Computed values

compound & symmetry & case & experimental value & method & remark & result \\
\hline
GaAl2P2As & P3m1, no. 156 & +1% [11-20] uniaxial strain & - & PBEsol+D3(BJ) & - & energy relative to the unstrained cell 0.753 meV/atom; uniaxial stress, positive in tension 1.181 GPa \\
LaPt3Ga4 & P4/mmm, no. 123 & - & - & HSE & - & volume 19 Å³/atom \\
Au4Sn3GeAs4 & P1, no. 1 & - & - & r²SCAN & - & density 8.627 g/cm³; mean distance to the nearest neighbour 2.533 Å; lattice constant a 6.464 Å; lattice constant b 6.676 Å; lattice constant c 7.763 Å; mean distance from Sn to its 4 nearest neighbours 2.679 Å \\
L12 NbRu3 & - & +2% [001] uniaxial strain & - & HISS & - & density of states within about 0.2 eV of the Fermi level 0.870 states/eV per atom; mean Fermi velocity 6.011 10⁵ m/s; energy relative to the unstrained cell 5.079 meV/atom; uniaxial stress, positive in tension 5.213 GPa \\
Na4CsI5 & Immm, no. 71 & - & - & GGA-PBEsol & - & volume 38 Å³/atom \\
Ti2Ru3Ni & R-3m, no. 166 & - & - & GGA-PBEsol & - & resistivity times mean free path, ρλ (in the basal plane) 9.227 10⁻¹⁶ Ω m²; resistivity times mean free path, ρλ (along c) 10.26 10⁻¹⁶ Ω m²; Poisson's ratio (Hill average) 0.347; longitudinal speed of sound in a polycrystal 6.216 km/s; transverse speed of sound in a polycrystal 3.006 km/s; elastic Debye temperature 415.7 K \\
GaAl2B2N5 & Cm, no. 8 & - & - & r2SCAN+D3(BJ) & - & mean electronic relative permittivity 4.764; long-wavelength refractive index (mean over directions) 2.183 \\
BaCu2GeS3Se & P1, no. 1 & under biaxial strain of -1% in the (100) plane & - & r²SCAN & - & lattice constant a 6.174 Å; lattice constant b 6.202 Å; lattice constant c 6.226 Å; density 4.670 g/cm³; mean distance to the nearest neighbour 2.375 Å; shortest distance from S to its first shell of neighbours 2.218 Å \\
Nb2Ru & P-3m1, no. 164 & at 8 GPa & - & optB88-vdW & - & volume 16 Å³/atom \\
Li2ReBr5Cl & P1, no. 1 & - & - & rVV10 & not the ground state & formation energy -1.2 eV/atom \\
Be4ZrTi & Immm, no. 71 & under biaxial strain of +1% in the (001) plane & - & SOGGA & - & computed band gap 0.0 eV \\
Au4SnSiBi4 & Pm & +0.75% biaxial strain in the (001) plane & - & r²SCAN & without LO-TO splitting & highest zone-center phonon frequency 307 cm-1 \\
In2PAs & C2/m, no. 12 & - & - & GAM & - & volume 24 Å³/atom \\
CsYCdI6 & P312 & - & - & LDA & without LO-TO splitting & highest zone-center phonon frequency 181 cm-1 \\
HgTe & F-43m & -1% uniaxial strain along [111] & unstrained HgTe (F-43m): volume 34.01 Å³/atom (diffraction) & r2SCAN+rVV10 & - & volume 35 Å³/atom \\
MgSnF6 & R-3 & - & - & r²SCAN & - & volume 11 Å³/atom \\
AlB2-type CaSi2 & P6/mmm & at 5 GPa & CaSi2 (P-3m1) at ambient pressure: volume 22.25 Å³/atom (diffraction) & mBEEF & - & volume 19 Å³/atom \\
Hf3ZrSn2 & P-4m2, no. 115 & - & - & r2SCAN+SOC & - & volume 22 Å³/atom \\
CsSbTe2 & R3m & - & - & PET-MAD-S 1.6 (machine-learned potential) & - & lowest optical phonon at the zone centre (negative if imaginary) 37.33 cm⁻¹ \\
Mg2ZnO3 & P3m1, no. 156 & at 12 GPa & - & PET-OMat-S (machine-learned potential) & - & mean lattice thermal conductivity at 300 K 30.52 W/(m K); lattice thermal conductivity across the c axis at 300 K 26.04 W/(m K); lattice thermal conductivity along the c axis at 300 K 39.49 W/(m K); mean lattice thermal conductivity at 300 K with a single isotope of each element 31.99 W/(m K) \\
Tl2BiOF5 & I4mm, no. 107 & - & - & r²SCAN & - & lowest optical phonon at the zone centre (negative if imaginary) -36.73 cm⁻¹; mean electronic relative permittivity 3.015; long-wavelength refractive index (mean over directions) 1.736 \\
In6P2As3Sb & P-4m2, no. 115 & - & - & HISS & - & computed band gap 0.8 eV \\
Ti4Pt3NiGe4 & R3m & - & - & AM05 & - & computed band gap 0.8 eV \\
Se5S3 & P1, no. 1 & - & - & LDA & - & volume 24 Å³/atom \\
Hg3Ga3Te2SeI3 & P31m, no. 157 & - & - & PET-MAD-S 1.6+D3(BJ) (machine-learned potential) & - & formation energy -0.5 eV/atom \\
Ge2SeTe & R3m, no. 160 & - & - & HSE & - & computed band gap 0.5 eV \\
Zn3Ga & R-3m, no. 166 & - & - & r²SCAN & - & density of states within about 0.2 eV of the Fermi level 0.257 states/eV per atom; mean Fermi velocity 11.81 10⁵ m/s; Drude plasma energy (mean over directions) 10.52 eV; Drude plasma energy (in the basal plane) 11.39 eV; Drude plasma energy (along c) 8.518 eV; resistivity times mean free path, ρλ (mean over directions) 7.047 10⁻¹⁶ Ω m² \\
TaSiC2 & R3m, no. 160 & - & - & GGA-PBEsol & - & formation energy 0.1 eV/atom \\
CsAlSbH & R3m, no. 160 & - & - & GGA-PBEsol & - & elastic constant C33 43.70 GPa; elastic constant C44 16.15 GPa; Poisson's ratio (Hill average) 0.241; longitudinal speed of sound in a polycrystal 3.500 km/s; transverse speed of sound in a polycrystal 2.043 km/s; elastic Debye temperature 221.1 K \\
Mg5ZrPd3Zn3 & Imm2, no. 44 & - & - & HSE & - & computed band gap 0.0 eV \\
TaVCu6Zn4 & I4/mmm, no. 139 & at 5 GPa & - & GGA-PBEsol & - & volume 12 Å³/atom \\
RbNaCdO2 & C2/m, no. 12 & - & - & LDA & - & mean electron effective mass 0.27 m_e \\